DFT results

Q: What does optB88-vdW give for the Ga4AlP2As3 (11-20) surface [R3m] (5.9 Å film)?
A: The IP is 5.36 eV.

Q: What does DFT (PBE) give for the (101) surface of ZnIn2 [I4/mcm] (8.4 Å film)?
A: The computed band gap is 0.00 eV.

Task: estimate the DFT (PBE) result for the FeTeS (010) surface [Pmn21] (9.6 Å film) (remark: doubtful).
Answer: work function Φ 4.79 eV

Task: estimate the PBE+D3(BJ) result for ZrTiSeS5 [Pm] (remark: doubtful).
Answer: conduction-band effective mass 0.37 m₀

Task: estimate the revTPSS result for a neutral vacancy on the W sublattice (site 3 of 4) in W4S7Te [P3m1] (36-atom cell, from the pure elements) (remark: doubtful: it includes the strain energy of another functional's geometry).
Answer: E_f 6.33 eV

Q: What does DFT (PBE) give for the L12 La3In (111) surface (11.7 Å film)?
A: The mean distance to the closest neighbouring atom is 3.428 Å, the vertical distance between the film's topmost and bottommost nuclei is 8.756 Å and the closest atom–atom distance is 3.402 Å.

Q: What does PBE+D3(BJ) give for the CuPt-ordered In2AsSb (11-20) surface (8.8 Å film) (remark: doubtful: it includes the strain energy of another functional's geometry)?
A: The specific surface energy is 0.54 J/m2.

Q: What does DFT (PBEsol) give for the (11-20) surface of InBP2 [P3m1] (3.7 Å film) (remark: doubtful: it includes the strain energy of another functional's geometry)?
A: The specific surface energy is 0.20 J/m2.

Q: What does SevenNet-0 (machine-learned potential) give for Lu3Sc5Te [P-62m]?
A: The C44 is 10.91 GPa, the frequency of the highest optical mode at Γ in the computed cell is 189.6 cm⁻¹, the enthalpy of mixing ΔH_mix from the P-62m end members Lu8Te and Sc8Te is -15.02 meV atom⁻¹, the νH is 0.396, the polycrystalline longitudinal sound velocity is 3.507 km/s and the polycrystalline shear wave velocity is 1.454 km/s.

Task: estimate the DFT (r2SCAN) result for the Ru2Rh (001) surface [C2/m] (18.4 Å film).
Answer: work function Φ 4.92 eV

Task: estimate the MACE-MPA-0 (machine-learned potential) result for Tl on the Pb site (next to 6 Te) in Pb2MgSeTe2 [P3m1] (1 in 8).
Answer: substitutional energy 0.30 eV

Task: estimate the DFT (PBE) result for PbCdSeTe [R3m] (remark: doubtful: it includes the strain energy of another functional's geometry).
Answer: ΔEf -0.41 eV atom⁻¹

Task: estimate the DFT (r2SCAN) result for pyrite-type PdS2 [Pa-3].
Answer: ΔEf -0.29 eV atom⁻¹
Experimentally, PdS2 (Pbca) has a formation enthalpy of -81 kJ/mol (298 K, thermochemical tables).

Task: estimate the r2SCAN+rVV10 result for Sc2Ge4InGaTe10 [P3m1].
Answer: average volume per atom 28.2 Å³ per atom

Q: What does DFT (PBE) give for the tetragonal HfO2 (100) surface (10.8 Å film) (remark: doubtful: the cells may differ in a second way, such as a distortion that only some of them made, so their differences needn't come from the stated change)?
A: The electron affinity χ is 1.96 eV.
When HfO2 (phase not stated) is measured, the electron affinity is 2.7 eV.

Task: estimate the DFT (LDA) result for WTi3Si4 [Pmm2].
Answer: density of electronic states g(E) within roughly 0.4 eV on either side of the Fermi level 0.591 states/eV per atom